Task: estimate the DFT (PBEsol) result for Ru(0001) under 1.5% of biaxial tension.
Answer: workfunction 5.12 eV

Q: What does rev-vdW-DF2 give for a (0001)-oriented surface of Ni₂Al₃ (space group #164) (outer planes as cut: Al/Ni/Al/Al at depths of 0.0/0.7/1.7/3.2 Å, axes: 4.0 × 4.0 × 4.9 Å) (remark: not checked against measurements)?
A: The workfunction is 4.45 eV.

Task: estimate the RPBE//rev-vdW-DF2 result for the (110) surface of Rh2Si (space group Pnma) (outer planes as cut: Si/Si/Rh/Rh at depths of 0.0/0.2/0.4/0.8 Å, axes: 5.5 × 3.9 × 7.4 Å) (remark: not checked against measurements).
Answer: workfunction 4.51 eV

Q: What does r2SCAN+rVV10 give for Mo(110) surface alloy with 25 at.% Ru in the outermost layer (remark: the added element's arrangement is assumed)?
A: The workfunction is 4.70 eV.

Task: estimate the optB88-vdW//rev-vdW-DF2 result for the (110) surface of CuAl (space group C2/m) (outer planes as cut: Cu/Al/Cu/Cu at depths of 0.0/0.4/0.6/1.0 Å, axes: 12.1 × 4.1 × 6.9 Å) (remark: not checked against measurements).
Answer: workfunction 4.58 eV

Task: estimate the optB88-vdW//rev-vdW-DF2 result for a (101)-oriented surface of RhSi (space group #62) (outer planes as cut: Si/Si/Si/Rh2 at depths of 0.0/1.1/1.6/1.8 Å, axes: 5.6 × 3.1 × 6.4 Å) (remark: not checked against measurements).
Answer: workfunction 5.15 eV

Task: estimate the RPBE on rescaled PBEsol geometries result for the (3 2 -1) face of Ta (space group #229) (unreconstructed, vicinal to (110)) (remark: not checked against measurements).
Answer: workfunction 4.00 eV

In experiments on TaN (phase not stated), the work function is 4.3 eV (film, approximate, gate metal).
Task: estimate the r2SCAN meta-GGA result for a (11-20)-oriented surface of TaN (space group #187) (WC-type structure, 16.1 Å slab, with a stepped cut in a cell of 2.88 × 10.17 Å) (remark: r2SCAN probably overstates the clean faces' magnetism).
Answer: workfunction 4.17 eV

Measurements on MoSi2 (I4/mmm) find a work function of 4.73 eV.
Q: What does r2SCAN+rVV10//rev-vdW-DF2 give for a (101)-oriented surface of MoSi₂ (space group #139) (outer planes as cut: Mo/Si/Si/Mo at depths of 0.0/1.0/2.0/3.0 Å, axes: 3.2 × 3.2 × 7.9 Å) (remark: not checked against measurements)?
A: The workfunction is 3.73 eV.

As measured, Ti5Si3 (P63/mcm) has a work function of 3.71 eV.
Q: What does optB88-vdW//rev-vdW-DF2 give for a (10-10)-oriented surface of Ti₅Si₃ (space group #193) (outer planes as cut: Ti2/Ti2/Ti2Si2/Ti2 at depths of 0.0/0.5/2.2/3.8 Å) (remark: not checked against measurements)?
A: The workfunction is 4.05 eV.

Q: What does optB88-vdW//rev-vdW-DF2 give for the (102) surface of VAl3 (space group I4/mmm) (axes: 3.8 × 3.8 × 8.3 Å) (remark: not checked against measurements)?
A: The workfunction is 4.27 eV.

Q: What does rev-vdW-DF2 give for a (201)-oriented surface of PdAl (space group #198) (outer planes as cut: Al/Al/Al/Pd at depths of 0.0/0.4/0.7/0.9 Å) (remark: not checked against measurements)?
A: The workfunction is 4.51 eV.

Q: What does r2SCAN meta-GGA give for cleavage along a (111) plane doped with Zn at Cu sites in Cu (space group #225) (4.52 Zn per nm² or 1 per 4 primitive cells of the plane, neutral cell, cut between atomic planes 2.06 Å apart, with Zn on the relaxed surface after cleaving)?
A: The workfunction (of the face with Zn) is 4.84 eV.

Experiment gives NbSi2 (P6222) a work function of 4.34 eV.
Q: What does optB88-vdW//rev-vdW-DF2 give for a (10-10)-oriented surface of NbSi₂ (space group #181) (outer planes as cut: Si/Si2/Nb/Si2 at depths of 0.0/0.7/1.3/2.0 Å) (remark: not checked against measurements)?
A: The workfunction is 4.83 eV.

In experiments on IrSi (Pnma), the work function is 5.08 eV (photoemission in UHV).
Q: What does r2SCAN+rVV10//rev-vdW-DF2 give for the (001) surface of IrSi (space group Pnma) (outer planes as cut: Ir/Si/Si/Ir at depths of 0.0/0.9/1.7/2.6 Å, axes: 5.6 × 3.3 × 6.3 Å) (remark: not checked against measurements)?
A: The workfunction is 4.97 eV.

Measurements on VSi2 (P6422) find a work function of 4.63 eV (photoemission in ultrahigh vacuum).
Task: estimate the rev-vdW-DF2 result for a (10-13)-oriented surface of VSi₂ (space group #180) (outer planes as cut: Si/V2/Si/Si2 at depths of 0.0/0.3/0.7/1.0 Å) (remark: not checked against measurements).
Answer: workfunction 4.24 eV

Task: estimate the r2SCAN+rVV10 result for two layers of pseudomorphic Co on Rh(111) (remark: the added element's arrangement is assumed).
Answer: workfunction 4.44 eV

Q: What does r2SCAN+rVV10//rev-vdW-DF2 give for a (331)-oriented surface of PtAl₂ (space group #225) (outer planes as cut: Pt/Al/Al/Pt at depths of 0.0/0.3/1.0/1.4 Å) (remark: not checked against measurements)?
A: The workfunction is 4.47 eV.

Measurements on Ir (A1 (fcc), Fm-3m) find a work function of 5.03 eV (thermionic emission).
Task: estimate the LDA on rescaled PBEsol geometries result for a (331)-oriented surface of Ir (space group #225) (unreconstructed, vicinal to (111)) (remark: not checked against measurements).
Answer: workfunction 5.44 eV

Experimentally, ZrAl3 (phase not stated) has a work function of 3.31 eV (1400 K, approximate).
Q: What does optB88-vdW//rev-vdW-DF2 give for a (103)-oriented surface of ZrAl₃ (space group #139) (outer planes as cut: Al/Zr/Al/Zr at depths of 0.0/0.4/0.8/1.3 Å, axes: 4.0 × 4.0 × 17.3 Å) (remark: not checked against measurements)?
A: The workfunction is 4.09 eV.

Q: What does optB88-vdW//rev-vdW-DF2 give for a (210)-oriented surface of RhAl (space group #221) (outer planes as cut: Rh/Al/Rh/Al at depths of 0.0/0.7/1.3/2.0 Å) (remark: not checked against measurements)?
A: The workfunction is 4.58 eV.

Task: estimate the DFT (PBEsol) result for a (132)-oriented surface of CoSi₂ (fluorite structure, unreconstructed, terrace ending in a whole Si-Co-Si layer, vicinal to (111), lowest-energy edge termination in PBEsol at midway chemical potentials, whose least coordinated atom is Si with 5 neighbours, with 1 more Si atom per period than the crystal and its terraces would have) (remark: not checked against measurements).
Answer: workfunction 4.94 eV

Q: What does RPBE//rev-vdW-DF2 give for the (130) surface of ScSi (space group Cmcm) (outer planes as cut: Sc/Sc/Si/Si at depths of 0.0/0.4/0.8/2.1 Å, axes: 4.0 × 9.9 × 3.7 Å) (remark: not checked against measurements)?
A: The workfunction is 3.29 eV.

Q: What does r2SCAN+rVV10 on rescaled PBEsol geometries give for the (2 1 -1) face of WSi₂ (C11b structure, unreconstructed, vicinal to (110), second lowest-energy edge termination in PBEsol at midway chemical potentials, whose least coordinated atom is Si with 5 neighbours, with 1 more Si atom per period than the crystal and its terraces would have) (remark: not checked against measurements)?
A: The workfunction is 5.18 eV.

Task: estimate the r2SCAN on r2SCAN+rVV10 geometries result for TiN(111), with a full layer of O in the places of the next N (remark: an idealized termination).
Answer: workfunction 5.60 eV

Task: estimate the DFT (PBEsol) result for the (301) surface of RuAl (space group Pm-3m) (unreconstructed, vicinal to Al-ended (100), lowest-energy edge termination in PBEsol at midway chemical potentials, whose least coordinated atom is Al with 6 neighbours, with 0.5 more Al atoms per period than the crystal and its terraces would have) (remark: not checked against measurements).
Answer: workfunction 3.81 eV

Experimentally, Ni2Si (Pnma) has a work function of 4.94 eV.
Q: What does rev-vdW-DF2 give for the (102) surface of Ni2Si (space group Pnma) (outer planes as cut: Ni/Ni/Ni2/Ni2 at depths of 0.0/0.5/0.9/1.2 Å, axes: 5.0 × 3.7 × 7.0 Å) (remark: not checked against measurements)?
A: The workfunction is 4.81 eV.

Task: estimate the RPBE result for the (111) surface of aluminum.
Answer: workfunction 3.94 eV

Q: What does r2SCAN+rVV10//rev-vdW-DF2 give for a (110)-oriented surface of IrAl (space group #221) (remark: not checked against measurements)?
A: The workfunction is 5.14 eV.

Task: estimate the LDA on rescaled PBEsol geometries result for the (6 5 -1) face of NiAl (space group #221) (unreconstructed, vicinal to (110)) (remark: not checked against measurements).
Answer: workfunction 4.87 eV

Task: estimate the rev-vdW-DF2 result for a (001)-oriented surface of TiSi (space group #62) (outer planes as cut: Si/Ti/Ti/Si at depths of 0.0/0.1/1.4/1.5 Å, axes: 6.5 × 3.6 × 5.0 Å) (remark: not checked against measurements).
Answer: workfunction 4.26 eV

Experiment gives CoSi (P213) a work function of 4.87 eV (polycrystal).
Task: estimate the r2SCAN+rVV10//rev-vdW-DF2 result for a (201)-oriented surface of CoSi (space group #198) (outer planes as cut: Si/Si/Si/Si at depths of 0.0/0.3/0.6/0.9 Å) (remark: not checked against measurements).
Answer: workfunction 4.80 eV